First-principles data

1. HfZrCl8 (space group P1), Te substituting for Cl (site 4 of 4), 1 in 24: PBEsol net spin magnetic moment per cell 1 μB, maximum site-projected spin moment 0.850 μB
2. ordered Sn$_{0.5}$Si$_{0.5}$O$_{2}$ (1 0 0) surface (space group #5), 5.0 Å film: PBE specific surface energy 1.21 J m⁻²
3. ordered Sr$_{2}$Al$_{0.5}$Ga$_{0.5}$TaO$_{6}$ (space group #83): r2SCAN (remark: doubtful: it includes the strain energy of another functional's geometry) formation energy -3.16 eV/atom
4. WNbO$_{4}$ (space group #65): LDA (remark: doubtful: it includes the strain energy of another functional's geometry) formation energy -2.63 eV/atom
5. ordered In$_{0.5}$Al$_{0.5}$Sb (space group #160), Hg substituting for In, 1 in 7: vdW-DF-C09 (remark: doubtful: it includes the strain energy of another functional's geometry) energy of substitution 0.72 eV
6. Ru2PtNi (space group Pmmm): MACE-MPA-0 (machine-learned potential) (remark: without LO-TO splitting) highest Γ-point phonon frequency 193 cm-1
7. hexagonal gallium(II) sulfide, isolated sheet, 3 layers: PBE+D3(BJ) orientationally averaged effective hole mass (harmonic average) 5.169 m_e
8. ordered Ba$_{0.5}$Ca$_{0.5}$Si$_{2}$ (space group #10), Rb substituting for Ba, 1 in 4: PBE electronic density of states near the Fermi level (within about 0.4 eV) 0.218 states/eV per atom
9. CoTh$_{2}$N$_{3}$ (1 0 0) surface (space group #71), 5.3 Å film: r2SCAN electronic density of states near the Fermi level (within about 0.2 eV) 0.581 states/eV per atom
10. Ge5Si (space group P63mc), neutral Ge vacancy (site 1 of 5), 36-atom cell: PBE average nearest-neighbor outward relaxation at the defect site -0.396 Å, greatest distance moved by any host atom 0.416 Å
11. CuNiCo (1 0 0) surface (space group #107), 6.2 Å film: PBEsol WF 4.58 eV
12. rhombohedral GeBiSbTe4 (space group R3m), V_Bi^0, 28-atom cell, from the pure elements: r2SCAN+rVV10 ΔE$_{f}$ 2.11 eV
13. ThSi2-type BaGe2 (space group I41/amd), (110) surface, 5.0 Å film: PW91 electronic density of states near the Fermi level (within about 0.2 eV) 0.270 states/eV per atom
14. ordered CdS$_{0.2}$Te$_{0.8}$ (11-20) surface (space group #160), 9.0 Å film: PBE+D3 electron affinity 3.66 eV
15. Ga3AlAs3Sb (space group Cm), (010) surface, 4.1 Å film: rSCAN E$_{vac}$ − E$_{VBM}$ 5.49 eV
16. α-lithium aluminum oxide (11-20) surface (space group #166), 7.0 Å film: PBEsol specific surface energy 2.25 J m⁻²
17. CoPtSi4 (space group R-3m), (11-20) surface, 7.8 Å film: PET-OMat-S (machine-learned potential) specific surface energy 1.29 J m⁻²
18. SnLa$_{3}$ (1 1 1) surface (space group #221), 8.7 Å film: PBE specific surface energy 0.76 J m⁻²
19. SnCuO$_{2}$ (space group #129), Li substituting for Cu, 25% Li: PBEsol electronic density of states near the Fermi level (within about 0.4 eV) 0.314 states/eV per atom
20. ordered ZnS$_{0.5}$Se$_{0.5}$ (space group #8): HSE06@PBE calculated minimum vertical band gap 2.765 eV
21. SnGe$_{2}$Te$_{3}$ (0 1 0) surface (space group #8), 4.2 Å film: PBEsol calculated minimum vertical band gap 0.616 eV
22. α-AgF2 (space group Pbca), sheet, 4 layers: LDA cleavage energy 0.68 J m⁻²
23. bismuth oxyselenide (space group #139), neutral interstitial Bi, 25-atom cell: PBEsol greatest distance moved by any host atom 1.098 Å
24. Co$_{3}$Hf$_{3}$Ge$_{2}$Si (space group #174): PBE (remark: doubtful) net magnetic moment μ 0.10 Bohr magnetons per atom
25. orthorhombic magnesium germanium nitride (1 0 0) surface, 5.6 Å film: HSE06@PBE E$_{vac}$ − E$_{VBM}$ 5.81 eV
26. iridium oxide, film with its surfaces parallel to the (100) planes, about 11 Å thick, with Se for the outermost O: PBEsol calculated band gap E$_{g}$ 0.00 eV
27. Mo$_{6}$W (1 0 0) surface (space group #12), 9.0 Å film: WC (remark: doubtful: it includes the strain energy of another functional's geometry) specific surface energy 3.23 J m⁻²
28. omega-phase titanium: RPBE volume per atom 17.6 Å³ per atom; vs measured: Ti (P63/mmc): volume 17.66 Å³/atom (diffraction)
29. t-tellurium (0001) surface, 13.9 Å film: PBE calculated band gap E$_{g}$ 0.00 eV; vs measured: bulk Te (P3121): band gap 0.33 eV (0 K)
30. 4H-carbon (0001) surface, 8.3 Å film, hydrogen-capped: PBEsol+D3(BJ) (remark: doubtful) calculated band gap E$_{g}$ 4.28 eV; vs measured: bulk C (diamond, Fd-3m): band gap 5.5 eV (298 K)
31. ordered Mg$_{0.5}$Zn$_{0.5}$O (11-20) surface (space group #156), 9.8 Å film: HSE06@PBE E$_{vac}$ − E$_{VBM}$ 7.17 eV
32. W$_{3}$GeSi$_{5}$ (space group #8): LDA (VWN) electronic density of states near the Fermi level (within about 0.4 eV) 0.156 states/eV per atom